CdI2-type vanadous chloride in P-3m1, trigonal
functional: DFT-PBE
remark: in its own antiferromagnetic order
net magnetization: 0.00 μ_B/atom

Fe3Al2Si4 in Cmcm, orthorhombic
functional: B3LYP
formation enthalpy: 0.04 eV atom⁻¹

tetragonal bismuth(III) oxybromide in P4/nmm, tetragonal
functional: revPBE+D3
highest Γ-point phonon frequency including LO-TO splitting: 504 1/cm

TiRh in P4/mmm, tetragonal
functional: revTPSS
P-wave velocity: 5.79 km/s
S-wave velocity VS: 2.61 km/s
θD: 359 K
experiment: TiRh (phase not stated): Debye temperature 383 K (calorimetric)

3C-SiC in F-43m
functional: revTPSS
elastic modulus C33: 388 GPa
elastic modulus C44: 246 GPa
elastic modulus C66: 246 GPa
experiment: C44 236 GPa

Nb2AlC MAX phase
functional: rVV10
incompressibility: 174 GPa
experiment: bulk modulus 165 GPa (polycrystal, ultrasonic speeds of sound)

Ni31Si12 in P321
functional: vdW-DF3-opt2
net magnetization: 0.00 μ_B/atom

MnSiO3 in P21/c
functional: PBE+D3
remark: D3 may have made this false
incompressibility: 83 GPa
experiment: bulk modulus 102 GPa (clinopyroxene P21/c)

Na2ZnGe2S6 in Cc, monoclinic
functional: MS2
cell length a: 7.311 Å
length of lattice vector b: 12.353 Å
unit-cell parameter c: 11.493 Å
interaxial angle β: 100.76 °

B20 chromium monosilicide
functional: rVV10
net magnetization: 0.00 μ_B/atom

Tl3CuNb2Se12 in P21/c, monoclinic
functional: HSE06+D3
remark: D3 may have made this false
cell length a: 9.576 Å
length of lattice vector b: 13.178 Å
unit-cell parameter c: 16.858 Å
interaxial angle β: 118.20 °

fcc platinum
functional: DFT-HSE06
net magnetization: 0.53 μ_B/atom